Within DFT-PBE, N2ScTa in No. 194 (+1.5% shear strain between [0001] and [1-100]) is found to have an electronic density of states near the Fermi level (within about 0.2 eV) of 0.018 states/eV per atom.
Co3PtSi4 in No. 146 was studied in DFT-PBEsol, where its electronic density of states near the Fermi level (within about 0.2 eV) equals 0.438 states/eV per atom.
Within DFT-PBEsol, Pd6AlBi in P4/mmm (-1.5% uniaxial strain along [001], other dimensions held) (remark: doubtful) is found to have an electronic density of states near the Fermi level (within about 0.2 eV) of 0.309 states/eV per atom.
Within DFT-PBE, AlCo3 in Pm-3m is found to have an electronic density of states near the Fermi level (within about 0.2 eV) of 1.561 states/eV per atom, a mean Fermi speed of 1.613 10⁵ m/s, a spin polarisation in the vicinity of the Fermi level of -84.00 %, a Hill-averaged shear modulus GH of 41.39 GPa, a VRH Young's modulus of 115.6 GPa and a C11 of 200.2 GPa.
Within optB88-vdW, ZrMoN2 in R-3m is found to have an electronic density of states near the Fermi level (within about 0.2 eV) of 0.556 states/eV per atom and a mean Fermi speed of 4.558 10⁵ m/s.
Within PBE+D3(BJ), CsCl-type AuLi (+4.5% shear strain between [001] and [110]) is found to have an electronic density of states near the Fermi level (within about 0.2 eV) of 0.267 states/eV per atom, a strain-induced change in total energy of 4.911 meV atom⁻¹ and a shear stress of 2.416 GPa.
C2HfNb in No. 166 was studied in LAK, where its electronic density of states near the Fermi level (within about 0.2 eV) equals 0.240 states/eV per atom.
Within DFT-PBEsol, MnFeCo2Ni4 in Pmm2 (+3.6% uniaxial strain along [001], other dimensions held) is found to have an electronic density of states near the Fermi level (within about 0.2 eV) of 0.956 states/eV per atom, a spin polarisation in the vicinity of the Fermi level of -24.31 %, a maximum local spin moment of 3.050 μ_B, a strain-induced change in total energy of 11.14 meV atom⁻¹ and a stress along the uniaxial loading direction (positive for tension) of 9.291 GPa.
Te2Zr in No. 164 (+2% biaxial strain in the (0001) plane) was studied in DFT (LDA), where its electronic density of states near the Fermi level (within about 0.2 eV) equals 0.294 states/eV per atom, its mean Fermi speed equals 4.698 10⁵ m/s, its strain-induced change in total energy equals 6.229 meV atom⁻¹ and its mean in-plane normal stress in the tension-positive convention equals 1.751 GPa.
Within rev-vdW-DF2, Ge2C in I4/mmm (remark: doubtful) is found to have an electronic density of states near the Fermi level (within about 0.2 eV) of 0.410 states/eV per atom.
Experimentally, unstrained Co3S2Sn2 (rhombohedral shandite-type, kagome Co layers, R-3m) has an ordered moment of 0.32 μB (single crystal, for Co, 2 K, bulk magnetization). Within DFT (LDA), shandite-type Co3S2Sn2 (-1% biaxial strain in the (11-20) plane) is found to have an electronic density of states near the Fermi level (within about 0.2 eV) of 0.619 states/eV per atom, a spin polarisation in the vicinity of the Fermi level of 12.99 %, a maximum local spin moment of 0.232 μ_B, a strain-induced change in total energy of 2.237 meV atom⁻¹ and a mean in-plane normal stress in the tension-positive convention of -2.456 GPa.
Within DFT-r2SCAN, BrInO3Sn in No. 47 (+2.4% biaxial strain in the (001) plane) (remark: doubtful) is found to have an electronic density of states near the Fermi level (within about 0.2 eV) of 0.101 states/eV per atom.
Within DFT-r2SCAN, SbAl2P3 in P3m1 is found to have an electronic density of states near the Fermi level (within about 0.2 eV) of 0.239 states/eV per atom.
Within rev-vdW-DF2, S4SnV in No. 164 (remark: doubtful) is found to have an electronic density of states near the Fermi level (within about 0.2 eV) of 0.315 states/eV per atom and a spin polarisation in the vicinity of the Fermi level of 89.02 %.
Within PBE+SOC, HfPtSe2Te2 in No. 10 (remark: doubtful) is found to have an electronic density of states near the Fermi level (within about 0.2 eV) of 0.323 states/eV per atom.
Within DFT (LDA), Al6NbTi in No. 12 is found to have an electronic density of states near the Fermi level (within about 0.2 eV) of 0.324 states/eV per atom.